DFT results

## rhombohedral ZnMgO2 (#166), (0001) biaxial strain, ε = -2%
PET-OMat-S (machine-learned potential) results
mean atomic volume: 10 Å³/atom

## orthorhombic Ge2Si5C (#25)
GFN1-xTB (tight binding) results
mean atomic volume: 20 Å³/atom

## orthorhombic NbW2C3 (#71)
PET-OMAD-S (machine-learned potential) results
mean atomic volume: 11 Å³/atom

## B2 RuTi
PBE results
mean atomic volume: 15 Å³/atom
experiment: volume = 14.42 Å³/atom (diffraction)

## rhombohedral Si4C3Ge (#160)
rVV10 results
mean atomic volume: 14 Å³/atom

## NaCa2Ta3O10 (P4/mmm)
MACE-MPA-0 (machine-learned potential) results
mean atomic volume: 15 Å³/atom

## orthorhombic Ni2Co3Fe5 (#65), (001) biaxial strain, ε = +1%
SevenNet-l3i5 (machine-learned potential) results
mean atomic volume: 11 Å³/atom

## PbSn3O8 (Cmmm)
r²SCAN+rVV10 results
mean atomic volume: 12 Å³/atom